First-principles data

Task: estimate the DFT (r2SCAN) result for cubic V2ReMn (Fm-3m).
Answer: volumetric mass density 10.56 g/cc, energy above the convex hull of competing phases 21 meV atom⁻¹, cohesive energy 5.34 eV/atom and electronic density of states at the Fermi level N(E_F) 0.53 per eV per atom

Q: What does DFT (r2SCAN) give for hexagonal GdCd2 (P6/mmm)?
A: The enthalpy of formation is -0.37 eV/atom.

Task: estimate the DFT (PBE) result for orthorhombic Hf2Ni3Si4 (Cmce).
Answer: net spin moment 0.00 Bohr magnetons per atom

Task: estimate the DFT (r2SCAN) result for cubic CeAuSn (F-43m).
Answer: net spin moment 0.00 Bohr magnetons per atom

Q: What does DFT (PBE) give for monoclinic CdGeO3 (C2/c)?
A: The volumetric mass density is 5.65 g/cc, the energy above the convex hull of competing phases is 0 meV atom⁻¹ and the cohesive energy is 4.20 eV/atom.
Experimentally, it has a density of 5.7 g/cm³ (diopside type, direct density measurement).

Task: estimate the rev-vdW-DF2 result for orthorhombic BrCl (Cmcm).
Answer: enthalpy of formation -0.14 eV/atom

Q: What does r²SCAN fit to orders, mean field give for tetragonal SrMn2P2 (I4/mmm) (transition: Néel)?
A: The mean-field Néel temperature T_N from energy mapping is 1630 K.

Task: estimate the DFT (r2SCAN) result for orthorhombic Ca2YRuO6 (Cmc2_1) (remark: the magnetic order is undecided).
Answer: highest magnetic moment on any atom 1.37 μB, volume magnetization μ_0M 0.00 T and energy of the lowest non-ferromagnetic order relative to the ferromagnetic state -1 meV per magnetic atom

Q: What does r²SCAN+rVV10 give for orthorhombic Mn5FeAl2 (Amm2)?
A: The volumetric mass density is 5.98 g/cc, the cohesive energy is 3.86 eV/atom and the electronic density of states at the Fermi level N(E_F) is 0.57 per eV per atom.

Q: What does DFT (r2SCAN) give for orthorhombic Fe2CoSn3 (Cmmm)?
A: The atomic volume is 18.3 Å³ per atom.

Q: What does r²SCANh give for KLiLu2O4 (Amm2)?
A: The atomic volume is 14.1 Å³ per atom.

Q: What does DFT (r2SCAN) give for ScMoO3 (R-3)?
A: The volumetric mass density is 5.37 g/cc, the energy above the convex hull of competing phases is 119 meV atom⁻¹ and the cohesive energy is 6.40 eV/atom.

Q: What does DFT (r2SCAN) give for monoclinic LiGdCuI5 (Cc)?
A: The atomic volume is 37.1 Å³ per atom.

Q: What does DFT (r2SCAN) give for hexagonal BaNb2(CN)6 (P6/mmm) (remark: the magnetic order is undecided)?
A: The highest magnetic moment on any atom is 0.67 μB, the volume magnetization μ_0M is 0.17 T, the modulus of the electron spin polarization P(E_F) is 56 % and the energy of the lowest non-ferromagnetic order relative to the ferromagnetic state is -0.2 meV per magnetic atom.

Q: What does DFT (PBEsol) give for orthorhombic Cr7B10 (Cmmm) (compare: elements)?
A: The V_0 (PBEsol) is 7.70 Å³ per atom, the formation energy calculated with the PBEsol functional is -0.496 eV/atom and the maximum local magnetic moment (PBEsol) is 0.00 μB.

Task: estimate the r²SCAN+U result for Ac2MgFeO6 (C2/m).
Answer: volumetric mass density 8.40 g/cc and energy above the convex hull of competing phases 1 meV atom⁻¹

Q: What does hybrid DFT (HSE06) give for monoclinic Tl2PdBr5Cl (Cm)?
A: The computed band gap is 1.26 eV.

Q: What does r²SCAN+U give for orthorhombic CsVF4 (Pmmn)?
A: The decomposition energy per F2 released is 7.42 eV per molecule and the first-stage gravimetric F2 release capacity is 2.4 %.

Q: What does hybrid DFT (HSE06) give for tetragonal OsInGa2 (P4_2/mnm)?
A: The computed band gap is 0.34 eV.

Task: estimate the r²SCAN+rVV10 result for trigonal C28P10SCl6 (P3).
Answer: atomic volume 15.7 Å³ per atom

Q: What does DFT (r2SCAN) give for cubic Ca3Sc2Si3O12 (Ia-3d)?
A: The volumetric mass density is 3.52 g/cc, the energy above the convex hull of competing phases is -41 meV atom⁻¹ and the cohesive energy is 6.58 eV/atom.

Task: estimate the DFT (PBE) result for orthorhombic PrSeCl (Pnma).
Answer: enthalpy of formation -2.07 eV/atom

Task: estimate the DFT (r2SCAN) result for hexagonal Fe3Sc3Ga2Se12 (P6_3) (remark: the magnetic order is undecided).
Answer: highest magnetic moment on any atom 3.50 μB, volume magnetization μ_0M 0.11 T, modulus of the electron spin polarization P(E_F) 55 % and energy of the lowest non-ferromagnetic order relative to the ferromagnetic state -320.8 meV per magnetic atom

Task: estimate the a test of r²SCAN's magnetic order (no splitting calculated) result for RuNbO4 (I41md).
Answer: average altermagnetic splitting ⟨ΔE⟩ from HSE06 0.000 eV

Q: What does TASK give for trigonal MgPtTe2Br2 (P3m1)?
A: The computed TASK band gap indirectness (E_dir − E_g) is 0.65 eV.

Q: What does DFT (PBE) give for tetragonal ScVSi (P4/nmm)?
A: The volumetric mass density is 4.12 g/cc, the cohesive energy is 5.33 eV/atom and the electronic density of states at the Fermi level N(E_F) is 0.85 per eV per atom.

Task: estimate the r²SCAN+U result for monoclinic Ag3Ti2F14 (C2/m) (remark: the magnetic order is undecided).
Answer: highest magnetic moment on any atom 0.47 μB and volume magnetization μ_0M 0.03 T

Task: estimate the r²SCAN+rVV10 result for orthorhombic Rb2S2 (Immm).
Answer: atomic volume 36.4 Å³ per atom
When Rb2S2 (R-3m) is measured, the volume is 39.38 Å³/atom (diffraction).

Q: What does DFT (r2SCAN) give for orthorhombic CaF2 (Pnma) (spin polarization neglected)?
A: The volumetric mass density is 3.52 g/cc and the cohesive energy is 5.49 eV/atom.
Experiment gives CaF2 (Fm-3m) a cohesive energy of 1548 kJ/mol (298 K, enthalpy of atomization at 25 C). Experiment gives CaF2 (fluorite, Fm-3m) a density of 3.181 g/cm³ (293 K, X-ray density).

Q: What does r²SCAN+rVV10, at 0 K, by one route give for NaSiO2(OH) (P1)?
A: The P_sp is 13.8 μC/cm2.

Task: estimate the DFT (PBE) result for orthorhombic CoAsS (Pmn2_1).
Answer: volumetric mass density 6.16 g/cc, energy above the convex hull of competing phases -83 meV atom⁻¹, cohesive energy 4.14 eV/atom and electronic density of states at the Fermi level N(E_F) 0.075 per eV per atom
In experiments on CoAsS (cobaltite, Pca21), the density is 6.1 g/cm³ (average for natural mineral samples).

Q: What does r²SCAN+U give for triclinic Co5F14 (P-1) (remark: the magnetic order is undecided)?
A: The highest magnetic moment on any atom is 3.09 μB, the volume magnetization μ_0M is 0.14 T and the energy of the lowest non-ferromagnetic order relative to the ferromagnetic state is -33 meV per magnetic atom.